Simulation summary

We ran r2SCAN+SOC on Sc2Te (I4/mmm) ((001) plane strained biaxially by -1.5%) and found that its electronic density of states near the Fermi level (within about 0.2 eV) is 0.849 states/eV per atom, its E(ε) − E(0) is 4.617 meV per atom and its mean in-plane stress (negative in compression) is -2.206 GPa. When GeTiO4 (Cc) (+2% biaxial strain parallel to (100), zero out-of-plane strain) is calculated with r2SCAN, the lowest optical phonon frequency at Γ (imaginary shown as negative) is 18.24 cm-1. We ran SOGGA on Ti3WCN (Imm2) and found that its electronic density of states near the Fermi level (within about 0.2 eV) is 0.437 states/eV per atom. We ran PET-OMAD-S (machine-learned potential) on B1 CdO ((001) plane strained biaxially by -0.8%) and found that its mean atomic volume is 12.9 Å³ per atom. Experimentally, unstrained CdO (Fm-3m) has a volume of 12.94 Å³/atom (diffraction). When Sn7C (Pmm2) (+1.5% [001] uniaxial strain) is calculated with HSE06, the lowest optical phonon frequency at Γ (imaginary shown as negative) is 37.85 cm-1. We ran SOGGA on CoPd3 (P4/mmm) ((001) plane strained biaxially by -1%) and found that its theoretical band gap is 0.00 eV. We ran SevenNet-0 (machine-learned potential) on SrCd2N2 (P-3m1) and found that its bulk modulus B0 is 74 GPa. We ran HSE06 on BaCuGe2 (R-3m) (remark: doubtful: it includes the strain energy of another functional's geometry) and found that its formation energy from the elements is -0.34 eV per atom.